1. NiInC (P-3m1, #164): r2SCAN volume 14.7 Å³/atom
2. Pd5Te4 (P-3m1): r2SCAN+rVV10 volume 20.9 Å³/atom
3. Ag$_{2}$GaIO$_{6}$ (R-3, #148): r2SCAN+rVV10 volume 11.2 Å³/atom
4. RhOSe (F-43m): r2SCAN+rVV10 volume 16.9 Å³/atom
5. α-quartz SiO$_{2}$: r2SCAN volume 12.7 Å³/atom; vs lab value: volume = 12.58 Å³/atom (diffraction)
6. Cu$_{3}$Sb$_{2}$ (Pnma, #62): r2SCAN+rVV10 volume 17.3 Å³/atom
7. Mn$_{2}$NiSn (F-43m, #216): r2SCAN volume 14.8 Å³/atom
8. Sr$_{3}$Si$_{2}$O$_{7}$ (I4/mmm, #139): r2SCAN volume 11.1 Å³/atom